Calculated properties

Formula & Space group & System & lab value & Method & Remark & Result \\
\hline
ordered CuIn0.5Ga0.5Te2 & No. 121 & - & CuIn0.5Ga0.5Te2 (alloy, I-42d): band gap 1.27 eV (film, optical absorption) & r²SCANh & - & calculated smallest direct gap 0.847 eV \\
Co2LaB2 & No. 139 & - & - & MACE-MPA-0 (machine-learned potential) & - & lowest optical phonon at the zone centre (negative if imaginary) 115.6 cm⁻¹ \\
Ga2SbS4 & I4/m & +2.4% biaxial strain in the (001) plane, other dimensions held & - & optB86b-vdW & doubtful: a missing or small moment may come from starting with too little spin, or none & density of states within about 0.2 eV of the Fermi level 0.687 states/eV per atom \\
Sr2LaTaO6 & R-3 & - & - & HSE & - & density 6.460 g/cm³; mean distance to the nearest neighbour 2.136 Å; lattice constant a 6.051 Å; lattice constant c 14.38 Å; mean distance from the Sr site to its 3 nearest neighbours 2.492 Å \\